Computed values

Within HISS+SOC, CaZn₃Ga (space group I4mm) (using the SrZn₃Ga cell parameters) is found to have a calculated band gap of 0.00 eV.
Within optB86b-vdW, In3Al2As2NP2 (space group Cm) is found to have a calculated band gap of 0.00 eV.
Within r2SCAN+D3(BJ)-ATM, Zn2SiO4 (space group I-42d) (at 9 GPa) is found to have a calculated band gap of 3.71 eV. Experimentally, Zn2SiO4 (willemite, R-3) at ambient pressure has a band gap of 5.4 eV.
Within v2-sregTM, KAgF₂ (space group P6₃/mmc) (ε_biax = +1.5% in the (112̄0) plane) is found to have a calculated band gap of 1.63 eV.
Within DFT (PBEsol), InGaBP₃ (space group P3m1) (ε_biax = -1% in the (0001) plane) is found to have a calculated band gap of 0.26 eV.
Within hybrid DFT (HSE06), PbZn₃Se₃Te (space group Pmm2) is found to have a calculated band gap of 1.50 eV.
Ge₄S₃Te (space group C2/m) was studied in DFT (LDA), where its calculated band gap equals 0.00 eV.
Na₂TlPSe₄ (space group I4̄2m) was studied in DFT (PBEsol), where its calculated band gap equals 1.73 eV.
Hf₂TiSiC₄ (space group P3m1) was studied in hybrid DFT (HSE06), where its calculated band gap equals 1.60 eV.
Within DD-r2SCANH, Ba₂CaO₃ (space group C2/c) (+3.6% shear deformation between [001] and [010]) is found to have a calculated band gap of 5.68 eV.
Within MS1, Ca2PbS3 (space group P-3m1) is found to have a calculated band gap of 2.53 eV.
AgTaWMo (space group Pmmm) was studied in hybrid DFT (HSE06), where its calculated band gap equals 0.00 eV.
Ca₃Al₂Se₆ (space group R3) was studied in hybrid DFT (HSE06), where its calculated band gap equals 2.51 eV.
Within LAK, CdSn₂As₂ (space group R3̄m) is found to have a calculated band gap of 0.00 eV.
Pd₅InGe (space group P4/mmm) was studied in DFT (PBEsol), where its calculated band gap equals 0.00 eV.
Within hybrid DFT (HSE06), BaGeN (space group R-3m) is found to have a calculated band gap of 0.00 eV.
ZrSe2 (space group P21/m) was studied in hybrid DFT (HSE06), where its calculated band gap equals 1.29 eV. Experimentally, ZrSe2 (1T, P-3m1) has a band gap of 1.2 eV.
SiO₂ (space group P6₃22) (+0.8% axial strain in the [0001] direction) was studied in hybrid DFT (HSE06), where its calculated band gap equals 7.29 eV. Measurements on unstrained SiO2 (quartz, P3121) find a band gap of 9.0 eV (approximate).
BaPdSn (space group P6₃/mmc) was studied in HSEsol+SOC, where its calculated band gap equals 0.00 eV.
Within hybrid DFT (HSE06), B11 TiAg (space group P4/nmm) (+2.4% uniaxial strain along [110], other dimensions held) is found to have a calculated band gap of 0.00 eV.
Within HSE12, GaAl5N5P (space group P3m1) (+1% biaxial strain in the (0001) plane) is found to have a calculated band gap of 0.00 eV.
Within HISS, SrNbO₃ (space group P4/mbm) is found to have a calculated band gap of 0.00 eV.
Within RS-DDH, Li₃Sb (space group Fm3̄m) (+2.4% shear deformation between [110] and [001]) is found to have a calculated band gap of 1.18 eV. Experimentally, unstrained Li3Sb (β, Fm-3m) has a band gap of 1.25 eV.
Within GW (G₀W₀@HSE06), Na₂CdSnS₃Se (space group Cm) is found to have a calculated band gap of 3.14 eV.